Calculated properties

With MACE-MPA-0 (machine-learned potential), we obtain for PbSnO3 (Pnma) a cell volume per atom of 14.0 Å³/atom. In the lab, PbSnO3 (Fd-3m) shows a volume of 15.39 Å³/atom (diffraction). Calculations on WMoCo6 (P-6m2) (+1.6% biaxial strain in the (11-20) plane) with DFT-PBEsol yield a theoretical VBM–CBM gap of 0.00 eV. With DFT (LDA), we obtain for Al<sub>2</sub>GaP<sub>2</sub>As (P3m1) ((10-10) in-plane biaxial strain of -1.5%) an electron effective mass of 0.34 m0. With HSE06@PBE, we obtain for a free-standing 2D crystal of SnO an ionization potential (IP) of 6.01 eV. With vdW-DF-cx, we obtain for CoNiSi (F-43m) (in the PtNiSi lattice) a density of states at the Fermi level of 2.160 states/eV per atom, a mean Fermi speed of 1.385 10⁵ m/s, a spin polarization ratio near the Fermi energy of -74.56 % and a largest local spin magnetic moment μ<sub>spin</sub> of 1.414 μ_B. Calculations on ScGaSb<sub>2</sub> (C222<sub>1</sub>) with DFT-PBEsol yield a cell volume per atom of 22.8 Å³/atom. Calculations on Ag2TaNbO6 (R3) (+2.4% biaxial strain in the (11-20) plane) with CHGNet 0.3.0 (machine-learned potential) yield a cell volume per atom of 13.1 Å³/atom. Calculations on wurtzite GaN (P6<sub>3</sub>mc) ((0001) in-plane biaxial strain of -0.75%) with DFT-PBEsol yield a cell volume per atom of 11.2 Å³/atom. As measured, unstrained GaN (P63mc) has a volume of 11.52 Å³/atom (diffraction). Calculations on Nb2Ti6Si7Ge (Pmmm) (at 4 GPa) with DFT-PBEsol yield a cell volume per atom of 14.3 Å³/atom. Calculations on LiLu<sub>2</sub>ZnIn<sub>2</sub> (P-6m2) with PET-OMat-S (machine-learned potential) yield a Voigt–Reuss–Hill shear modulus of 29.16 GPa, a VRH-averaged elastic modulus E of 74.19 GPa, a C11 of 101.6 GPa, a C12 of 30.84 GPa, a C13 of 37.79 GPa and a C33 of 75.39 GPa. Calculations on Pb<sub>6</sub>S<sub>3</sub>SeTe<sub>2</sub> (C2/m) with DFT (LDA) yield a heat of formation of -0.50 eV atom⁻¹. Calculations on Mg<sub>2</sub>SO (P4/mmm) (ε<sub>biax</sub> = +1% in the (001) plane, all other strains zero) with DFT-PBEsol yield a strain-induced change in total energy of 1.884 meV per atom and a mean in-plane normal stress in the tension-positive convention of 2.299 GPa. With SevenNet-l3i5 (machine-learned potential), we obtain for Cu<sub>4</sub>InGa<sub>3</sub>O<sub>8</sub> (P-3m1) a Voigt–Reuss–Hill shear modulus of 49.10 GPa, a VRH-averaged elastic modulus E of 132.6 GPa, a C11 of 192.1 GPa, a C12 of 87.09 GPa, a C13 of 108.7 GPa and a C33 of 427.9 GPa. Calculations on PbCaRu<sub>2</sub>O<sub>6</sub> (I-42m) with DFT-PBE yield a mean density of states in a window of roughly ±0.2 eV centred on E<sub>F</sub> of 0.552 states/eV per atom, a spin polarization ratio near the Fermi energy of -40.45 % and a largest local spin magnetic moment μ<sub>spin</sub> of 0.946 μ_B. Calculations on FeRu (P4/mmm) (-0.5% axial strain in the [100] direction) with DFT-PBE (remark: doubtful) yield a mean density of states in a window of roughly ±0.2 eV centred on E<sub>F</sub> of 1.425 states/eV per atom, a mean Fermi speed of 4.261 10⁵ m/s, a strain-induced change in total energy of 0.554 meV per atom and a σ<sub>uniaxial</sub> (tensile > 0) of -2.742 GPa. Calculations on InAgSi<sub>2</sub>O<sub>6</sub> (I-42m) (pressurized to 12 GPa) with DFT-HSE06 yield a theoretical VBM–CBM gap of 1.95 eV. Calculations on LaLuSc<sub>2</sub>O<sub>6</sub> (R32) (in the LaLuIn<sub>2</sub>O<sub>6</sub> lattice) with DFT-PBEsol yield a theoretical VBM–CBM gap of 3.44 eV. Calculations on Mn<sub>2</sub>Fe<sub>3</sub>Ni<sub>7</sub> (Fmmm) with DFT-r2SCAN yield a net spin moment of 1.70 μB per atom. With AM05, we obtain for Ni<sub>8</sub>Ge<sub>3</sub>Si (Pmm2) a theoretical VBM–CBM gap of 0.00 eV. With HSE06@PBE, we obtain for Al<sub>2</sub>PAs (Pm) (+1.6% axial strain in the [010] direction) a theoretical E<sub>g</sub>^dir of 1.993 eV. Calculations on Rh (Fm-3m) (at 10 GPa) with WC yield a mean density of states in a window of roughly ±0.2 eV centred on E<sub>F</sub> of 1.237 states/eV per atom and a mean Fermi speed of 6.379 10⁵ m/s. With DFT-PBE, we obtain for Sc<sub>2</sub>O<sub>3</sub> (R-3) (remark: doubtful: it includes the strain energy of another functional's geometry) a relative energy E<sub>rel</sub> (reference: R-3c structure) of 47.44 meV per atom. Calculations on TiCoNiSi6 (P3m1) (+1% uniaxial strain along [11-20]) with DFT-PBE yield a mean density of states in a window of roughly ±0.2 eV centred on E<sub>F</sub> of 0.267 states/eV per atom, a strain-induced change in total energy of 0.536 meV per atom and a σ<sub>uniaxial</sub> (tensile > 0) of 1.408 GPa. Calculations on GaAlN2 (Cm) with DFT (LDA) yield a theoretical E<sub>g</sub>^dir of 3.089 eV.